Computed values

Calculations on Ca$_3$Mg$_4$La (P4/mmm, No. 123) with MS0 yield a density of states within about 0.2 eV of the Fermi level of 0.962 states/eV per atom. Calculations on substitutional carbon on the boron site (site 1 of 2) in TaNbFe$_2$B$_2$ (Amm2, No. 38) (1 of 10 replaced) with PBEsol+DMFT yield a largest lasting moment of a d shell in the paramagnet of 1.828 μB and a largest instantaneous moment of a d shell of 2.333 μB. Calculations on Sr substituting for La (10-fold site) in La3Ir2 (R-3) (5.56% Sr) with vdW-DF2 yield a density of states within about 0.4 eV of the Fermi level of 0.770 states/eV per atom. Calculations on a neutral platinum-on-gallium antisite defect (site 2 of 3) in Ba$_2$Pt$_3$PdGa$_4$ (C222, No. 21) (30 atoms per supercell) with MVS yield a density of states within about 0.4 eV of the Fermi level of 0.484 states/eV per atom. With r²SCAN, we obtain for substitutional vanadium on the chromium site in CrHfCN (Cm, No. 8) (1 of 8 replaced) a lattice constant a of 5.442 Å, a lattice constant b of 3.150 Å, a lattice constant c of 5.299 Å, a mean distance from the doped site to its 6 nearest neighbours of 2.170 Å and a change in volume per atom of 0.007 %. With r2SCAN+D3(BJ), we obtain for an isolated sheet of In$_3$GaTeSe$_3$ (Pm, No. 6) (1-layer) a mean distance to the nearest neighbour of 2.597 Å, a height between the outermost atoms of 5.357 Å, a lattice constant a of 4.035 Å and a lattice constant b of 6.972 Å. With GGA-PBEsol, we obtain for substitutional nickel on the cobalt site (next to 5 Co, 1 Ru and 8 Si) in RuCo$_4$Si$_5$ (P4/mmm, No. 123) (1 of 16 replaced) a density of states within about 0.4 eV of the Fermi level of 0.646 states/eV per atom. Calculations on a (110) film of TiTaWAl (about 12 Å thick, with Cu for the outermost Al) with r²SCAN yield a work function of 4.64 eV. Calculations on a film with its surfaces parallel to the (001) planes of Pt$_3$AgCu$_8$ (approx. thickness: 13 Å, orientation: {111} (parent cubic basis), substitution: Ni for outermost Cu) with GGA-PBEsol yield a spin polarisation near the Fermi level of -23.24 %. With r²SCAN, we obtain for RuSi$_7$Ge$_8$ (P$\bar{4}$m2, No. 115) (dopants on mutually distant sites) an interaction energy of the pair (negative for attraction) of 0.134 eV. Calculations on substitutional indium on the germanium site in Zr$_3$Nb$_2$Ge$_3$ (P6$_3$/mcm, No. 193) (1 of 12 replaced) with r2SCAN+SOC (remark: doubtful: it includes the strain energy of another functional's geometry) yield a substitution energy of 1.51 eV. With GGA-PBEsol, we obtain for Ti$_2$Nb$_2$GaC$_3$ (P6$_3$/mmc, No. 194) an elastic constant C33 of 326.8 GPa, an elastic constant C44 of 148.0 GPa and a Poisson's ratio (Hill average) of 0.216. Calculations on a SrZn$_2$In(11$\bar{2}$0) slab (R3m, No. 160) (8.8 Å slab) with GGA-PBEsol (remark: doubtful) yield a density of states within about 0.2 eV of the Fermi level of 0.584 states/eV per atom. Calculations on Li$_2$CaY$_3$S$_6$ (C2/m, No. 12) with GGA-PBEsol yield a formation energy of -2.01 eV/atom. With HSE, we obtain for a PtSi$_2$(110) slab (Pnnm, No. 58) (12.3 Å slab) a work function of 4.64 eV. Calculations on a film with its surfaces parallel to the (010) planes of CaPtGa$_2$ (~10 Å thick, outermost Ca replaced by Ba) with r²SCAN (remark: doubtful) yield a density of states within about 0.2 eV of the Fermi level of 0.436 states/eV per atom. Calculations on a neutral zinc-on-titanium antisite defect (site 2 of 3) in Ti$_5$MoZn$_4$ (P4/mmm, No. 123) (40 atoms per supercell) with GGA-PBEsol yield a density of states within about 0.4 eV of the Fermi level of 0.839 states/eV per atom. With PET-OMAD-S (machine-learned potential), we obtain for a neutral vacancy on the zirconium sublattice in Zr$_2$WSi$_2$ (P4/mbm, No. 127) (30-atom supercell, referenced to the pure elements) a formation energy of 4.20 eV. Calculations on a ZrPt$_7$Si$_2$(100) slab (I4/mmm, No. 139) (4.0 Å slab) with r²SCAN yield a surface energy of 2.05 J/m2. Calculations on substitutional tungsten on the antimony site (site 2 of 2) in hexagonal GeSb$_4$Te$_7$ (P$\bar{3}$m1, No. 164) (1 of 16 replaced) with GGA-PBEsol yield a net spin moment of the cell of 3 μB and a largest spin moment on one atom of 2.360 μB. Calculations on a neutral vacancy on the hydrogen sublattice (2-fold site) in Ba$_2$CdH$_6$ (I4/mmm, No. 139) (36 atoms per supercell) with mBEEF yield a largest spin moment on one atom of 0.050 μB. Calculations on a BaIr$_2$Sn$_2$(101) slab (I4/mmm, No. 139) (4.2 Å slab) with r²SCAN yield a work function of 4.23 eV. With r²SCAN, we obtain for substitutional hafnium on the zirconium site in C15 ZrMo$_2$ (Fd$\bar{3}$m, No. 227) (1 of 8 replaced) a substitution energy of -0.10 eV. Calculations on the (010) surface of Cd2HgO3 (Imm2) (10.8 Å film) with HISS+SOC (remark: doubtful: it includes the strain energy of another functional's geometry) yield a surface energy of 0.83 J/m2. With GGA-PBEsol, we obtain for Zr$_3$PdPtNiAl$_3$ (P$\bar{6}$, No. 174) (remark: doubtful: the cell and its end members may not have kept one structure) an energy of mixing from Zr3Pt2NiAl3 and Zr3Pd2NiAl3 in the P-62m structure of -1.153 meV/atom. With HSE, we obtain for P substituting for O (next to 2 In and 1 Sc) in K2ScInO4 (P2/m) (1 in 16) a theoretical widest gap near the Fermi level of 1.790 eV, a theoretical gap between filled and empty levels of 1.413 eV, a net spin moment of the cell of 1 μB and a largest spin moment on one atom of 0.506 μB. With HSE12s, we obtain for CoPt (P4/nmm, No. 129) (remark: doubtful: the cells may be in different spin or electronic states, so their differences needn't come from the stated change) a density of states within about 0.2 eV of the Fermi level of 0.656 states/eV per atom, a spin polarisation near the Fermi level of -65.60 % and a largest spin moment on one atom of 2.266 μB. When CoPt (P4/mmm) is measured, the ordered moment is 1.7 μB (for Co, on a powder). With r²SCAN, we obtain for a neutral aluminum-on-silver antisite defect (5-fold site) in BaAg$_2$Al$_2$ (P4/nmm, No. 129) (30-atom supercell, referenced to the pure elements) (remark: doubtful) a formation energy of -0.38 eV. With PBEsol+D3(BJ), we obtain for a sheet of BiSb2GaTe6 (Cm) (1 layer) (remark: doubtful: it includes the strain energy of another functional's geometry) a formation energy of 0.02 eV/atom. Calculations on a LaVO$_4$(100) slab (P4/nbm, No. 125) (8.6 Å slab) with MS-B86bl yield an electron affinity of 3.62 eV. Calculations on substitutional tin on the silicon site in W$_2$Si (I4/mcm, No. 140) (1 of 8 replaced) with rSCAN (remark: doubtful: it includes the strain energy of another functional's geometry) yield a substitution energy of 4.19 eV. Calculations on Fe4Co6AlGa (C2/m) with GGA-PBEsol yield a density of states within about 0.4 eV of the Fermi level of 0.686 states/eV per atom, a spin polarisation near the Fermi level of -39.94 %, a largest spin moment on one atom of 2.717 μB and an energy of mixing from Fe2Co3Al and Fe2Co3Ga in the Cmmm structure of -0.031 meV/atom.